DFT results

We ran r²SCAN on MnNiZn (space group Cmcm) and found that its bulk modulus B$_{0}$ is 135 GPa.

We ran r²SCAN on Zr$_{5}$C$_{4}$O (space group R-3m) and found that its bulk modulus B$_{0}$ is 219 GPa.

We ran r²SCAN on Ho$_{2}$Ir (space group Pnma) and found that its bulk modulus B$_{0}$ is 81 GPa.

We ran r²SCAN on Hf$_{4}$Al$_{4}$C$_{7}$ (space group P-3m1) and found that its bulk modulus B$_{0}$ is 211 GPa.

We ran r²SCAN on Na3Y2ScS6 (space group C2/m) and found that its bulk modulus B$_{0}$ is 51 GPa.

We ran r²SCAN on LaNiGe$_{2}$Si (space group I4mm) and found that its bulk modulus B$_{0}$ is 105 GPa.

We ran PBEsol on coesite (silica) and found that its bulk modulus B$_{0}$ is 93 GPa. Measurements on SiO2 (C2/c) find a bulk modulus of 96 GPa (coesite, 300 K).

When PbSb$_{4}$Te$_{4}$ (space group P-3m1) is calculated with r²SCAN, the bulk modulus B$_{0}$ is 28 GPa.

We ran r²SCAN on BaPb (space group Cmcm) and found that its bulk modulus B$_{0}$ is 27 GPa.

When LiY$_{4}$N$_{4}$ (space group I4/mmm) is calculated with r²SCAN, the bulk modulus B$_{0}$ is 115 GPa.

We ran r²SCAN+rVV10 on Ta$_{3}$Se$_{2}$ (space group I4/mmm) and found that its bulk modulus B$_{0}$ is 80 GPa.

When TiFeRuSi (space group P4/nmm) is calculated with r²SCAN, the bulk modulus B$_{0}$ is 256 GPa.

When silicon ditelluride (space group I-42d) is calculated with r²SCAN+rVV10, the bulk modulus B$_{0}$ is 20 GPa.

We ran r²SCAN on LiC$_{6}$ (space group P6$_{3}$/mmc) and found that its bulk modulus B$_{0}$ is 160 GPa.

When Ru$_{3}$IrSb$_{9}$Te$_{3}$ (space group R3) is calculated with r²SCAN, the bulk modulus B$_{0}$ is 100 GPa.

When ordered RbBr$_{0.5}$Cl$_{2.5}$ (space group P2$_{1}$/m) is calculated with r²SCAN, the bulk modulus B$_{0}$ is 12 GPa.

When Ca$_{3}$MgAl$_{6}$O$_{12}$ (space group R3m) is calculated with r²SCAN, the bulk modulus B$_{0}$ is 55 GPa.

We ran r²SCAN on GdMgRuB$_{6}$ (space group P2/m) and found that its bulk modulus B$_{0}$ is 196 GPa.

When VBO$_{4}$ (space group I-4) is calculated with r²SCAN+U, the bulk modulus B$_{0}$ is 21 GPa.

We ran r²SCAN on V$_{2}$CO (space group R-3m) and found that its bulk modulus B$_{0}$ is 246 GPa.

When Be$_{3}$CoS$_{4}$ (space group Pmn2$_{1}$) is calculated with r²SCAN, the bulk modulus B$_{0}$ is 91 GPa.

We ran r²SCAN on MgAl$_{3}$GeN$_{5}$ (space group C222$_{1}$) and found that its bulk modulus B$_{0}$ is 193 GPa.

When Mn$_{2}$NiAl$_{2}$B$_{2}$ (space group Cmmm) is calculated with r²SCAN, the bulk modulus B$_{0}$ is 140 GPa.

We ran r²SCAN+rVV10 on barium disilicide (space group I4$_{1}$/amd) and found that its bulk modulus B$_{0}$ is 51 GPa. As measured, BaSi2 (Pnma) has a bulk modulus of 27.9 GPa.